Within HSE06, trigonal Sc2O (space group No. 164) is found to have a calculated energy gap of 0.0 eV.
tetragonal MgNiGa (space group No. 107) (in the MgPdGa lattice) was studied in r2SCAN, where its mean density of states in a window of roughly ±0.2 eV centred on EF equals 0.418 states/eV per atom, its average vF equals 6.134 10⁵ m/s, its isotropic shear modulus μ (Hill approximation) equals 31.52 GPa, its Hill-averaged Young's modulus equals 78.92 GPa, its elastic stiffness c11 equals 81.52 GPa and its elastic stiffness c12 equals 58.58 GPa.
tetragonal Sr2CoPd3Ga4 (space group No. 115) was studied in PBEsol, where its mean density of states in a window of roughly ±0.2 eV centred on EF equals 0.562 states/eV per atom and its largest atomic spin magnetic moment equals 0.000 Bohr magnetons.
Within r2SCAN, orthorhombic MgZn3S2Se2 (space group No. 35) is found to have a V/N of 22 Å³/atom.
Within PBEsol+D3, tetragonal Au2GaAsSe4 (space group No. 82) is found to have a calculated minimum direct band gap of 0.879 eV.
Within r²SCAN+rVV10, monoclinic HfVSe3Te (space group No. 6) is found to have a density of 6.791 g/cm^3, an average nearest-neighbor distance ⟨dNN⟩ of 2.599 Å, a unit-cell parameter a of 6.317 Å, a b of 3.636 Å, a unit-cell parameter c of 12.64 Å and an angle β between the conventional lattice vectors a and c of 90.35 deg.
orthorhombic LiCN (space group No. 62) (strained +1.2% in shear between [001] and [010]) was studied in HSE06, where its average nearest-neighbor distance ⟨dNN⟩ equals 1.463 Å, its d_min(Li–first shell) equals 2.052 Å and its longest Li–neighbour distance in the first coordination sphere equals 2.152 Å.
Within PET-MAD-S 1.6+D3(BJ) (machine-learned potential), trigonal Zn2In2S2Se3 (space group No. 164) is found to have an elastic stiffness c44 of 9.82 GPa and a Poisson's ratio (Hill) of 0.330.
Within r2SCAN, cubic TaNb3B4 (space group No. 221) (uniaxial [110] strain of +1.6%, laterally clamped) is found to have a mean density of states in a window of roughly ±0.2 eV centred on EF of 0.214 states/eV per atom, an E_strain of 4.242 meV/atom and a uniaxial tensile stress (negative in compression) of 6.831 GPa.
Within HSE06, monoclinic ZrHfSe2Te2 (space group No. 10) (under uniaxial strain of +3% in the [100] direction) is found to have a calculated energy gap of 0.0 eV.
Within rVV10, monoclinic C7H7NO2S4 (space group No. 14) is found to have a V/N of 12 Å³/atom. As measured, it has a volume of 11.97 Å³/atom (100 K, diffraction).
Within GFN1-xTB (tight binding), orthorhombic InGa4AlP6 (space group No. 25) (under uniaxial strain of +2% in the [001] direction) is found to have an E_strain of 1.958 meV/atom and a uniaxial tensile stress (negative in compression) of 1.410 GPa.